Calculated properties

Ge3Mn7 (space group Cmcm); r2SCAN+rVV10; atomic volume 14.4 Å3/atom
As2Ge3Se3 (space group P4/mmm); r2SCAN+rVV10; atomic volume 20.8 Å3/atom
Ga2NiRh4V (space group P4/mmm); DFT-PBEsol; atomic volume 13.0 Å3/atom
HfNb2O5 (space group P-1); DFT-r2SCAN; atomic volume 14.2 Å3/atom
AuGaZrO4 (space group P-1); DFT-r2SCAN; atomic volume 14.7 Å3/atom
IrSiTa (space group Pnma); DFT-r2SCAN; atomic volume 14.7 Å3/atom; vs experiment: volume 14.64 Å³/atom (diffraction)
Cd2CuO3 (space group Immm); r2SCAN+U; atomic volume 12.0 Å3/atom
Al2BeO7Y2 (space group P-42_1m); DFT-r2SCAN; atomic volume 11.5 Å3/atom
ordered MgSn0.6Ge0.4P2 (space group I-4); DFT-r2SCAN; atomic volume 23.8 Å3/atom
ZnRh2O5 (space group Pmn21); DFT-r2SCAN; atomic volume 10.7 Å3/atom
Sr7Ta4V2O21 (space group P1); DFT-r2SCAN; atomic volume 12.8 Å3/atom
CaCu3LiO12Os3 (space group R-3); r2SCAN+U; atomic volume 10.4 Å3/atom
ordered K0.5Na0.5TcO3 (space group P4/mmm); DFT-r2SCAN; atomic volume 11.5 Å3/atom
CuF6KNi (space group Pnma); r2SCAN+U; atomic volume 14.3 Å3/atom
NV3Zn (space group Pm-3m), spin-unpolarized; DFT-r2SCAN; atomic volume 11.9 Å3/atom
MoO7Y2 (space group P-1); r2SCAN+rVV10; atomic volume 13.3 Å3/atom